Computed values

PBE predicts that Cu4NBr (space group P-43m) (remark: doubtful) has a hole effective mass (harmonic mean over directions) of 1.124 m0.

mBJ gives ZnCd2BeSe4 (space group Pm) (-0.75% biaxial strain in the (100) plane) a me* of 0.20 m0.

rigid-ion Morse (force field) gives Li8SnO6 (space group R-3) a cell volume per atom of 8.9 A^3/atom. As measured, Li8SnO6 (R-3) has a volume of 8.77 Å³/atom (diffraction).

r2SCAN gives L12 Ni3Pt (space group Pm-3m) a density of states within about 0.2 eV of the Fermi energy of 1.261 states/eV per atom, a spin polarisation near the Fermi level of -76.72 %, a Hill shear modulus of 93.29 GPa, an aggregate Young's modulus Y (VRH) of 246.0 GPa, a c11 of 323.7 GPa and a c12 of 177.4 GPa.